Q: What does vdW-DF-cx give for alpha-mercuric iodide (-1.2% biaxial strain in the (001) plane) (remark: doubtful: it relaxed to a cell whose proportions differ from the given one's by over 8%)?
A: The theoretical band gap is 1.20 eV.
Experiment gives unstrained HgI2 (tetragonal, P42/nmc) a band gap of 2.13 eV (298 K).

Task: estimate the r²SCAN result for RuB2 (ruthenium diboride) (Pmmn) (+2% uniaxial strain along [001], other dimensions held) (remark: without LO-TO splitting).
Answer: highest-frequency Γ mode without LO–TO splitting 832 cm⁻¹

Q: What does PET-OMAD-S (machine-learned potential) give for AlSb (aluminum antimonide)?
A: The volume is 29.2 A^3/atom.
Experimentally, it has a volume of 28.86 Å³/atom (diffraction).

Task: estimate the rVV10 result for GeSb2Se4 (I-4m2).
Answer: formation energy per atom -0.15 eV/atom

Task: estimate the r²SCAN result for ZnI2O6 (P21) (+0.75% biaxial strain in the (001) plane).
Answer: distance from oxygen to the furthest atom in its first coordination sphere 2.077 Å and strain perpendicular to the (001) plane -0.547 %

Task: estimate the MACE-MPA-0 (machine-learned potential) result for Cs2SnI6 (cesium tin(IV) iodide) (Fm-3m) (+0.5% biaxial strain in the (110) plane).
Answer: strain-induced change in total energy 0.111 meV per atom and mean biaxial stress (tension positive) 0.073 GPa

Task: estimate the r²SCAN result for AuIn2Sn2Sb (R3m) (+1.2% biaxial strain in the (0001) plane).
Answer: DOS near E_F (about ±0.2 eV) 0.405 states/eV per atom and mean biaxial stress (tension positive) 0.763 GPa

Task: estimate the PBE result for MgZnSe2 (R-3m) (-2% uniaxial strain along [0001]).
Answer: strain-induced change in total energy 2.738 meV per atom and uniaxial normal stress (compression negative) -2.121 GPa

Task: estimate the GFN1-xTB (tight binding) result for W3MoS8 (P-6m2) (-1.5% biaxial strain in the (0001) plane).
Answer: volume 16.7 A^3/atom

Q: What does PBE give for AsFe2SbO6 (R3m) (remark: not the ground state)?
A: The density ρ is 4.800 g/cm^3, the average nearest-neighbour interatomic distance is 1.892 Å, the a is 5.674 Å, the c-axis length is 15.05 Å and the average Fe-site bond length (6 nearest neighbors) is 2.115 Å.

Q: What does HSE06@PBE give for In8Te3Se3S2 (Pm)?
A: The theoretical band gap is 0.90 eV.

Task: estimate the PBEsol result for Ti2Nb2CN3 (Pmmm) (-1% uniaxial strain along [010]).
Answer: distance from carbon to the furthest atom in its first coordination sphere 2.137 Å and average strain perpendicular to the loading direction 0.174 %

Task: estimate the PBEsol result for zinc-blende ZnSe (F-43m) (-3% biaxial strain in the (001) plane).
Answer: density ρ 5.515 g/cm^3, average nearest-neighbour interatomic distance 2.419 Å, minimum first-shell distance around Zn 2.419 Å, distance from zinc to the furthest atom in its first coordination sphere 2.419 Å and strain perpendicular to the (001) plane 3.542 %
When unstrained ZnSe (F-43m) is measured, the density is 5.27 g/cm³ (Irtran 4).

Task: estimate the optB88-vdW result for PtNi (R-3m).
Answer: net spin moment 0.50 μB per atom
Experiment gives Ni0.5Pt0.5 (alloy, Fm-3m) a saturation moment per atom of 0.22 μB (average moment per atom).

Q: What does PBEsol give for HfSnO4 (P2/c)?
A: The density ρ is 8.307 g/cm^3, the average nearest-neighbour interatomic distance is 2.039 Å, the a is 4.822 Å, the length of lattice vector b is 5.732 Å, the c-axis length is 5.225 Å and the angle between the a and c axes of the conventional cell is 91.01 °.

Task: estimate the HSE06@PBE result for 8H-zinc sulfide (+1.5% uniaxial strain along [0001]).
Answer: theoretical band gap 3.08 eV
As measured, unstrained ZnS (8H, P63mc) has a band gap of 3.83 eV.

Task: estimate the PBEsol result for LiGaTe2 (lithium gallium telluride) (P4/mmm).
Answer: volume 23.8 A^3/atom

Task: estimate the PBEsol+SOC result for Ge (germanium) (at 1.5 GPa).
Answer: theoretical band gap 0.15 eV

Q: What does PBEsol give for CaFe2As2 (I4/mmm) (on the lattice of BaFe2As2)?
A: The theoretical band gap is 0.00 eV.

Q: What does revTPSS give for Ti2Co3Ag (R-3m) (remark: doubtful)?
A: The DOS near E_F (about ±0.2 eV) is 1.234 states/eV per atom, the spin polarisation near the Fermi level is -30.14 % and the largest on-site spin moment is 1.335 μ_B.

Task: estimate the AM05 result for Ga3N2P (P63mc) (at 3 GPa).
Answer: volume 13.9 A^3/atom

Q: What does PBE0 give for chalcopyrite CuInSe2 (I-42d)?
A: The theoretical band gap is 1.42 eV.
In the lab, it shows a band gap of 1.02 eV (chalcopyrite, 300 K).

Q: What does PBE give for B2 MgAg (Pm-3m) (+3% biaxial strain in the (001) plane) (remark: without LO-TO splitting)?
A: The highest-frequency Γ mode without LO–TO splitting is 185 cm⁻¹.

Q: What does PBE give for MgCu2-type HfMo2?
A: The density ρ is 11.34 g/cm^3, the average nearest-neighbour interatomic distance is 2.831 Å, the a is 7.571 Å and the average Mo-site bond length (6 nearest neighbors) is 2.677 Å.
In the lab, it shows a = 7.56 Å (C15 Cu2Mg type). In the lab, HfMo2 (phase not stated) shows a density of 11.5 g/cm³ (approximate).

Q: What does TPSS give for klockmannite copper(II) selenide (P63/mmc)?
A: The DOS near E_F (about ±0.4 eV) is 0.337 states/eV per atom.

Q: What does PBEsol give for TaNb2CN2 (C2)?
A: The volume is 10.8 A^3/atom.

Q: What does MS2 give for w-BN (P63mc)?
A: The theoretical band gap is 5.72 eV.
In the lab, BN (h-BN, P63/mmc) shows a band gap of 5.97 eV (approximate).

Task: estimate the MACE-MPA-0 (machine-learned potential) result for Hf3Mo2WC3N3 (P31m) (-1% biaxial strain in the (0001) plane).
Answer: volume 11.1 A^3/atom

Q: What does PBE give for Cu7In3 (C2)?
A: The density ρ is 8.648 g/cm^3, the average nearest-neighbour interatomic distance is 2.657 Å, the a is 9.372 Å, the length of lattice vector b is 4.816 Å, the c-axis length is 7.331 Å and the angle between the a and c axes of the conventional cell is 113.7 °.

Q: What does revPBE+D3(BJ) give for Cd3SSeTe (P3m1) (remark: doubtful: the gap is so narrow that the bands may be crossed or inverted)?
A: The theoretical band gap is 0.11 eV.

Task: estimate the LDA result for WAs2 (tungsten diarsenide) (I4/mmm).
Answer: volume 17.3 A^3/atom

Task: estimate the PBE result for LiScO2 (lithium scandate) (I41/amd).
Answer: theoretical E_g^dir 3.973 eV